First-principles data

Compound & Space group & System & Functional & Remark & Result & experimental value \\
\hline
Si3GeO8 & Cmmm & Al substituting for Si (site 2 of 2), 1 in 6 & GGA-PBE & - & substitutional energy 0.70 eV & - \\
Na8MgIn3Pb4 & P-6m2 & - & PET-OMAD-S (machine-learned potential) & - & K_0 20 GPa & - \\
ZrGa2-type TiAl2 & - & (010) surface, 6.1 Å film & LDA (VWN) & doubtful: it includes the strain energy of another functional's geometry & surface energy per unit area 1.83 J/m² & - \\
WReSe4 & Cm & - & optB88-vdW & - & average volume per atom 21.4 A^3/atom & - \\
zinc silicon nitride (ZnSiN2) & R-3m & (11-20) surface, 5.7 Å film & GGA-PBE & - & mean nearest-neighbour (NN) spacing 1.838 Å; slab thickness d between the centres of the outermost atoms 4.633 Å; minimum interatomic distance 1.735 Å & - \\
Pb2SnS2Te & P3m1 & - & GGA-PBE & - & cell parameter a 4.340 Å; c-axis lattice parameter 10.63 Å & - \\
Zn3SiGe2S9 & - & 2D form & GGA-PBEsol & - & DOS near E_F (about ±0.4 eV) 0.244 states/eV per atom & - \\
M'-yttrium tantalate & - & Hf substituting for Y, 25% Hf & GGA-PBEsol & - & M_tot per cell 0.991 μB; highest spin magnetic moment among all atomic sites 0.270 μB & - \\
chromium dioxide (CrO2) & - & (001)-cut slab, about 7 Å thick, with S for the outermost O & r²SCAN+rVV10 & - & DOS near E_F (about ±0.2 eV) 0.285 states/eV per atom; spin polarisation near the Fermi level 99.80 %; highest spin magnetic moment among all atomic sites 2.778 μB & - \\
ordered AlP0.5As0.5 & R3m & (11-20) surface, 7.9 Å film & LAK & doubtful: it includes the strain energy of another functional's geometry & surface energy per unit area 0.95 J/m² & - \\
rhombohedral antimony & - & (10-11) surface, 18.0 Å film & GGA-PBE & - & mean nearest-neighbour (NN) spacing 2.961 Å; slab thickness d between the centres of the outermost atoms 16.38 Å; minimum interatomic distance 2.957 Å & - \\
NbMo5 & P2/m & (100) surface, 11.0 Å film & r²SCAN & - & electron work function 3.89 eV & - \\
Zn3S2Se & Imm2 & Ga substituting for Zn (next to 2 S and 2 Se), 1 in 15 & GGA-PBEsol & - & cell parameter a 3.861 Å; b-axis lattice constant 11.67 Å; c-axis lattice parameter 5.471 Å; ⟨d_NN⟩ (dopant site, 4-fold coordination) 2.474 Å; relative variation of the volume per atom 1.529 % & - \\
CaAl2C2 & P2/m & - & PET-MAD-S 1.6 (machine-learned potential) & - & E_f 0.08 eV atom⁻¹ & - \\
GaB3Sb4 & P-43m & - & MACE-MPA-0 (machine-learned potential) & - & average volume per atom 20.8 A^3/atom & - \\
GeSi3C3Sn & R3m & (11-20) surface, 6.7 Å film & LDA & doubtful: it includes the strain energy of another functional's geometry & surface energy per unit area 1.35 J/m² & - \\
Li2Mg2AsP & P-4m2 & - & rev-vdW-DF2 & - & average volume per atom 18.9 A^3/atom & - \\
TaNbCN & P3m1 & (11-20) surface, 7.5 Å film & r²SCAN & - & electron work function 4.21 eV & - \\
ordered Si0.5Ge0.5 & Pmma & neutral Si antisite on the Ge site, 32-atom cell & HSE & - & theoretical max. energy gap near E_F 0.964 eV; theoretical energy gap between occupied and unoccupied states 0.964 eV & Si0.5Ge0.5 (alloy, amorphous): optical gap 1.45 eV (film, hydrogenated a-Si,Ge:H, about 50 at.% Ge, glow discharge, Tauc plot) \\
NiPd3Ge2Si2 & Pm & - & RPBE & - & E_f -0.36 eV atom⁻¹ & - \\
ordered Sc0.8In0.2N & C2/m & (110) surface, 12.1 Å film & GGA-PBE & - & ionization energy 3.90 eV & - \\
Cd6TeS3Se2 & Cm & neutral vacant Cd site (site 6 of 6), 36-atom cell & r²SCAN & doubtful & M_tot per cell 0.496 μB; highest spin magnetic moment among all atomic sites 0.104 μB & - \\
HfZrGa & Ima2 & - & GGA-PBEsol & - & E_f -0.47 eV atom⁻¹ & - \\
titania (TiO2) & P3121 & (10-11) surface, 7.8 Å film & GGA-PBEsol & - & mean nearest-neighbour (NN) spacing 1.808 Å; slab thickness d between the centres of the outermost atoms 5.212 Å; minimum interatomic distance 1.796 Å & - \\
TaWAs4 & Cm & - & GGA-PBE & - & cell parameter a 9.315 Å; b-axis lattice constant 3.386 Å; c-axis lattice parameter 7.782 Å & - \\
wurtzite cadmium telluride & P63mc & - & GGA-PBE & - & average volume per atom 35.9 A^3/atom & CdTe (F-43m): volume 34.01 Å³/atom (diffraction) \\
Sr3As4 & Fdd2 & (010) surface, 13.3 Å film & SCAN & - & ionization energy 3.50 eV & - \\
Ti3Se4 & P63/m & (0001) surface, 3.6 Å film & SevenNet-l3i5 (machine-learned potential) & - & surface energy per unit area 0.47 J/m² & - \\
ordered PbS0.4Se0.6 & C2/m & (110) surface, 16.4 Å film & GGA-PBE & - & ionization energy 4.68 eV & - \\
3R-WS2 & R3m & sheet, 3 layers & PBE+D3(BJ) & doubtful & electron affinity (EA) 4.01 eV & - \\
TiIrO4 & - & (100) film, about 10 Å thick ({110} on the underlying tetragonal axes), with S for the outermost O & r²SCAN & - & electron work function 6.45 eV & - \\
ordered AlSb0.75As0.25 & P-43m & - & GGA-PBE & doubtful: the k-mesh, or the interpolation on it, may be too coarse & average electronic part of the relative permittivity 11.91 & - \\